Calculated properties

Compound, Symmetry, System, Theory, Remark, V/N [Å³/atom], observed
Fe2Cu2InAl, "P-6m2, #187", -, PET-OMat-S (machine-learned potential), -, 13.9, -
CoFe, "Cmmm, #65", uniaxial [001] strain of -1%, MEAM (force field), -, 11.4, unstrained CoFe (Pm-3m): volume = 11.66 Å³/atom (diffraction)
Ba2BiTaO6, "P4/mmm, #123", -, SevenNet-0 (machine-learned potential), -, 16.3, -
indium nitride, -, -, DFT-PBE, -, 16.5, volume = 15.39 Å³/atom (diffraction)
wurtzite cadmium sulfide, "P63mc, #186", -, r²SCAN+D4, -, 25.1, volume = 25.12 Å³/atom (diffraction)
HfZrS4, P-4m2, -, DFT-r2SCAN, -, 20.5, -
K3Li3Bi2, "P-6m2, #187", -, DFT-PBEsol, -, 33.4, -
C40 VSi2, P6422, -, DFT-r2SCAN, -, 12.5, volume = 12.82 Å³/atom (diffraction)
NdFeNi4, "P-6m2, #187", uniaxial [0001] strain of -3.6%, DFT-PBEsol, -, 13.3, -
lead scandium tantalate, "Pmm2, #25", -, rVV10, -, 14.1, -
Rb2AuGaF6, Fm-3m, -, DFT-PBEsol, -, 16.6, -
TaNbMoP3, "Amm2, #38", uniaxial [100] strain of +2%, DFT-r2SCAN, -, 15.5, -
Ta2NbWS8, "P-1, #2", -, DFT-PBE, doubtful: it relaxed to a cell whose proportions differ from the given one's by over 8%, 19.3, -
SbBPAs, "R3m, #160", -, DFT-PBEsol, -, 20.3, -
Si5C4Ge, "I-4, #82", -0.5% equibiaxial strain in (001), rev-vdW-DF2, -, 12.1, -
Al2SbF, P-6m2, -, rev-vdW-DF2, -, 19.8, -